Calculated properties

Task: estimate the rev-vdW-DF2 result for a two-dimensional crystal of ordered HfS0.5Se1.5 (#6) (1 layer thick).
Answer: calculated band gap 0.56 eV
As measured, bulk HfS0.5Se1.5 (alloy, P-3m1) has a band gap of 1.35 eV (300 K, optical absorption edge).

Task: estimate the HSE06@PBE result for a (11-20) film of InGaPAs (about 8 Å thick (on the ordered crystal's own axes), with Sb for the outermost As).
Answer: calculated band gap 1.86 eV